DFT results

Calculations on B2 CoAl (Pm-3m) with r2SCAN yield a volume of 11.3 Å³ per atom.

With GFN1-xTB (tight binding), we obtain for InAlPAs (Pmm2) (-1.5% uniaxial strain along [001]) a volume of 24.0 Å³ per atom.

With WC, we obtain for hexagonal RbBaAs (P63/mmc, hexagonal) a volume of 33.6 Å³ per atom.

With r²SCAN-L, we obtain for tetragonal CsLi2F3 (I4/mmm, tetragonal) a volume of 13.3 Å³ per atom.

With OFR2, we obtain for trigonal AlB2P3 (P3m1, trigonal) ([0001] axis strained uniaxially by -0.75%) a volume of 14.4 Å³ per atom.

With r²SCAN+SOC, we obtain for hexagonal Lu2S (P63mc, hexagonal) a volume of 23.3 Å³ per atom.

With PBEsol, we obtain for tetragonal SrCd4 (I4/mmm, tetragonal) a volume of 25.7 Å³ per atom.

With MACE-MPA-0 (machine-learned potential), we obtain for trigonal Pb3Ga3Ge2SbO14 (P321, trigonal) a volume of 14.4 Å³ per atom.

With HSE12+SOC, we obtain for tetragonal Ti3Mo2 (I4/mmm, tetragonal) a volume of 16.2 Å³ per atom.

Calculations on cubic La6LuScO2 (Fm-3m, cubic) ((001) in-plane biaxial strain of +1%) with MACE-MPA-0 (machine-learned potential) yield a volume of 27.5 Å³ per atom.

In experiments on AlH3 (Pnnm), the volume is 9.52 Å³/atom (293 K, diffraction). Calculations on orthorhombic AlH3 (Immm, orthorhombic) with LDA yield a volume of 8.4 Å³ per atom.

With LDA, we obtain for orthorhombic Pb6SSe3Te2 (Pmm2, orthorhombic) a volume of 28.3 Å³ per atom.